Simulation summary

Ge2As2Te5 in P-3m1, biaxially strained by +1.2% in the (0001) plane; rVV10 (remark: without LO-TO splitting); highest phonon wavenumber at q = 0 (without LO–TO splitting) 171 1/cm
CrMnV2O8 in C2/m; PBE+U; highest spin moment of any atom 3.860 μB
InGa3As4 in P-43m; r2SCAN; me* 0.03 m_0
Nb4VC2N3 in P-6m2, uniaxial [11-20] strain of -1.5%; PBEsol; DOS within ~0.2 eV of EF 0.483 states/eV per atom; strain-induced change in total energy 3.520 meV/atom; σ (uniaxial, tension positive) -7.052 GPa
WMo6 in Fmmm, biaxially strained by -3% in the (010) plane; PBEsol; largest W–ligand distance in the first coordination shell 2.737 Å; lattice strain Δd/d0 of the (010) planes 2.697 %
strontium bromide iodide in P4/nmm, pressurized to 0.5 GPa; PBE+D3; calculated energy gap 3.02 eV; vs observed: SrIBr (Pnma) at ambient pressure: optical gap 5.7 eV (78 K)
14H-silicon carbide; PBE; me* 0.47 m_0; vs observed: SiC (phase not stated): electron mass 0.6 m_e (mean value)
molybdenum disulfide, sheet, under an in-plane biaxial strain of +1.2%; PBEsol; conduction band minimum below the vacuum level 4.33 eV
CoFe in Pm-3m; RPBE (remark: doubtful: the cells may differ in a second way, such as a distortion that only some of them made, so their differences needn't come from the stated change); DOS within ~0.4 eV of EF 0.629 states/eV per atom; spin polarization near the Fermi level -54.32 %; highest spin moment of any atom 2.734 μB; vs observed: ordered moment 3 μB (B2, for Fe, ordered alloy, approximate value, polarised neutron diffraction)
Pb3S2Se in Cm; HSE06@PBE; calculated energy gap 0.79 eV
marcasite-type ruthenium diphosphide, uniaxial [100] strain of +3%; HSE06@PBE; calculated minimum vertical band gap 1.639 eV
sodium lanthanum titanate in I-42m; PBEsol; lowest optical-branch frequency at the BZ center (negative for an imaginary mode) -64.25 1/cm